DFT results

compound	space group	functional	energy of formation [eV per atom]	expt.
matlockite-type SrClF	-	r²SCANh	-3.63	-
C15 Mo₂Hf	-	OFR2	-0.15	formation enthalpy -19.2 kJ/mol (powder, high-temperature direct synthesis calorimetry)
lithium oxide (Li₂O)	No. 225	vdW-DF-cx	-1.88	formation enthalpy -142.6 kcal/mol (anti-fluorite, 298 K)
barium aluminum selenide (BaAl₄Se₇)	No. 7	r²SCAN+D3	-1.29	-
thallium bismuth sulfide (TlBiS₂)	No. 166	DFT-HSE06	-0.42	-
CeIr₂ intermetallic	No. 227	r²SCAN-L	-0.84	-
α-InCl	-	DFT-PBE	-0.86	formation enthalpy -186 kJ/mol (cubic)
thallium silver telluride (TlAgTe₂)	No. 119	DFT-PBEsol	-0.01	formation enthalpy -62.1 kJ/mol (298 K, EMF)
YCu₂ intermetallic	No. 74	DFT-PBE	-0.28	-
molybdenum sulfide (Mo₂S₃)	No. 11	r²SCAN+D3	-0.84	formation enthalpy -427 kJ/mol (298 K)
fluorite-type SrCl₂	-	PET-OMat (a learned potential that was trained on PBE), at its own relaxed structure and not DFT's	-2.48	formation enthalpy -828.9 kJ/mol (cubic, 298 K)
L12 ZrRh3	Pm-3m	vdW-DF3-opt2	-0.71	-
ThSi2-type BaGe2	I41/amd	optB88-vdW	-0.58	-
cubic SrF₂	No. 225	r²SCAN-L	-4.07	formation enthalpy -289 kcal/mol (298 K)
CuLaOS	No. 129	SCAN	-2.29	-
brownmillerite Fe₂Ca₂O₅	-	BLYP	-2.24	formation enthalpy -2124.2 kJ/mol (298 K)